Computed values

ZnSnTeO₆ [P312, #149], same cell size and shape as CdSnTeO₆
functional: r²SCAN
remark: without LO-TO splitting
highest zone-center phonon frequency: 632 cm⁻¹

Ti₂InC MAX phase, -0.75% uniaxial deformation along [0001]
functional: r²SCAN
remark: without LO-TO splitting
highest zone-center phonon frequency: 632 cm⁻¹

TiPtZn [P-3m1]
functional: MACE-MPA-0 (machine-learned potential)
remark: without LO-TO splitting
highest zone-center phonon frequency: 255 cm⁻¹

TaNb3P4O4 [Cm]
functional: GGA-PBEsol
remark: without LO-TO splitting
highest zone-center phonon frequency: 774 cm⁻¹

Al₂Se₂Te [Immm, #71]
functional: HISS
remark: without LO-TO splitting
highest zone-center phonon frequency: 345 cm⁻¹

wurtzite boron phosphide, +0.8% uniaxial deformation along [0001]
functional: r²SCAN
remark: without LO-TO splitting
highest zone-center phonon frequency: 815 cm⁻¹
experiment: unstrained BP (zinc blende, F-43m): highest zone-centre phonon = 794 cm⁻¹ (300 K, Raman scattering)

Pb₂ZnO₂Cl₂ [C2/m, #12]
functional: BEEF-vdW
remark: without LO-TO splitting
highest zone-center phonon frequency: 563 cm⁻¹

dititanium nitride [P3̄m1, #164]
functional: GGA-PBEsol
remark: without LO-TO splitting
highest zone-center phonon frequency: 593 cm⁻¹

In₂PSb [R3m, #160]
functional: PET-MAD-S 1.6 (machine-learned potential)
remark: without LO-TO splitting
highest zone-center phonon frequency: 318 cm⁻¹

Na₂AsPS₄ [P1, #1], +2% uniaxial deformation along [001]
functional: GGA-PBEsol
remark: without LO-TO splitting
highest zone-center phonon frequency: 500 cm⁻¹

MoPt2-type VNi₂, +3% uniaxial deformation along [001]
functional: PET-OMAD-S (machine-learned potential)
remark: without LO-TO splitting
highest zone-center phonon frequency: 274 cm⁻¹

CaSn₂S₃ [I4/mmm, #139]
functional: LDA
remark: without LO-TO splitting
highest zone-center phonon frequency: 229 cm⁻¹

Hg₄ZnSe₂Te₃ [Imm2, #44]
functional: r²SCAN
remark: without LO-TO splitting
highest zone-center phonon frequency: 179 cm⁻¹

Ca₂Zn₃S₄Te [R3m, #160]
functional: PET-OMAD-S (machine-learned potential)
remark: without LO-TO splitting
highest zone-center phonon frequency: 359 cm⁻¹

CdI2-type platinum dioxide
functional: PET-MAD-S 1.6+D3(BJ) (machine-learned potential)
remark: without LO-TO splitting
highest zone-center phonon frequency: 567 cm⁻¹
experiment: highest zone-centre phonon = 560 cm⁻¹ (α, Eg, highest of Raman-active modes only, Raman scattering)

Y₄Se₃SCl₄ [Fmm2, #42]
functional: HSE06+D3(BJ)
remark: without LO-TO splitting
highest zone-center phonon frequency: 291 cm⁻¹